Li4H16As3PC4O12 (space group P1) / HISS / electron band mass 0.58 m_e
Ta5Mn2 (space group C2/m) / r2SCAN+rVV10 / cell volume per atom 16 Å³/atom
Sc2FeCo3 (space group R-3m) / r2SCAN / magnetic moment 0.8 μB/atom
Ti5Mo (space group P6/mmm, No. 191) / MS0 / cell volume per atom 17 Å³/atom
C5H10F6N2O4Se2 (space group P21/c, No. 14) / SevenNet-0+D3(BJ) (machine-learned potential) / lowest optical phonon frequency at Γ (imaginary shown as negative) 10.15 cm-1
In6AlAs6P (space group R3m, No. 160), (0001) plane strained biaxially by -3% / r2SCAN / cell volume per atom 26 Å³/atom
Na2HgSiSSe3 (space group Cm, No. 8), lattice fixed to that of Ag2HgSiSSe3 / r2SCAN / calculated electronic band gap 1.2 eV
TaCu (space group Cmcm) / HSE03 / compression modulus 171 GPa
VNiSi (space group Pnma, No. 62), +0.75% shear deformation between [001] and [100] / TASK / calculated electronic band gap 0.0 eV
BeZn4Te5 (space group I-4, No. 82), lattice fixed to that of BeCd4Te5 / PET-MAD-S 1.6 (machine-learned potential) / Voigt–Reuss–Hill shear modulus 22.19 GPa / VRH Young's modulus 50.20 GPa / elastic stiffness coefficient c11 49.10 GPa / elastic stiffness coefficient c12 7.74 GPa / elastic stiffness coefficient c13 11.27 GPa / elastic stiffness coefficient c33 45.46 GPa
ZnCu7 (space group Fm-3m) / AM05 / ΔE_f -0.1 eV/atom
HP1-SiS2 / BEEF-vdW / cell volume per atom 25 Å³/atom; vs experiment: SiS2 (I-42d): volume 21.34 Å³/atom (diffraction)